Calculated properties

* molybdenum diselenide, Fe-on-Mo substitution (FeMo) in a sheet, dopant: Fe, 14.3%: GGA-PBE calculated largest eigenvalue gap in the neighborhood of the Fermi level 0.273 eV, calculated ε(lowest unoccupied) − ε(highest occupied) 0.000 eV
* InVO4 (Cmcm): GGA-PBEsol calculated largest eigenvalue gap in the neighborhood of the Fermi level 2.939 eV, calculated ε(lowest unoccupied) − ε(highest occupied) 2.939 eV
* InGa₂PAs₂ (Imm2): mBJ calculated largest eigenvalue gap in the neighborhood of the Fermi level 1.514 eV, calculated ε(lowest unoccupied) − ε(highest occupied) 1.514 eV
* GeSi2N4 (P21/m), neutral Si vacancy (site 1 of 2), 28-atom cell: GGA-PBEsol (remark: doubtful: the moment doesn't fit the electron count, so bands are partly filled on this k-mesh) calculated largest eigenvalue gap in the neighborhood of the Fermi level 2.836 eV, calculated ε(lowest unoccupied) − ε(highest occupied) 0.000 eV
* potassium phosphide (P6₃/mmc), neutral missing K atom (VK) (9-fold site), 24-atom supercell: SCAN calculated largest eigenvalue gap in the neighborhood of the Fermi level 0.734 eV, calculated ε(lowest unoccupied) − ε(highest occupied) 0.000 eV
* 2H-PbI2 (P-3m1), under -0.75% of biaxial strain in the (0001) plane: HSE06@PBE calculated largest eigenvalue gap in the neighborhood of the Fermi level 2.793 eV, calculated ε(lowest unoccupied) − ε(highest occupied) 2.793 eV; vs lab value: unstrained PbI2 (P-3m1): band gap = 2.55 eV (a direct gap, at about 4 K, from the exciton series)
* HfSiC₂ (R3m), +2.25% biaxial strain in the (0001) plane, indexed on the ordered cell: GGA-PBE calculated largest eigenvalue gap in the neighborhood of the Fermi level 1.395 eV, calculated ε(lowest unoccupied) − ε(highest occupied) 1.395 eV
* BiSbTe₃ (P1̄), neutral Bi-on-Sb antisite (BiSb), 30-atom supercell: HSE06@PBE calculated largest eigenvalue gap in the neighborhood of the Fermi level 0.499 eV, calculated ε(lowest unoccupied) − ε(highest occupied) 0.499 eV
* InGa₂N₃ (P3m1), Ge-on-In substitution (GeIn) (site 1 of 2), 1 of 6 replaced: r2SCAN meta-GGA calculated largest eigenvalue gap in the neighborhood of the Fermi level 0.983 eV, calculated ε(lowest unoccupied) − ε(highest occupied) 0.000 eV
* HgZnGa₄S₈ (P1), neutral missing S atom (VS) (site 1 of 4), 28-atom supercell: HSE06@PBE calculated largest eigenvalue gap in the neighborhood of the Fermi level 2.707 eV, calculated ε(lowest unoccupied) − ε(highest occupied) 2.707 eV
* zincblende scandium mononitride, Pb-on-Sc substitution (PbSc), 1 of 16 replaced: GGA-PBEsol calculated largest eigenvalue gap in the neighborhood of the Fermi level 1.573 eV, calculated ε(lowest unoccupied) − ε(highest occupied) 0.053 eV; vs lab value: undoped ScN (Fm-3m): band gap = 0.9 eV
* monoclinic rubidium tantalate, N-on-O substitution (NO) (site 2 of 4), dopant: N, 8.33%: GGA-PBEsol calculated largest eigenvalue gap in the neighborhood of the Fermi level 2.336 eV, calculated ε(lowest unoccupied) − ε(highest occupied) 0.457 eV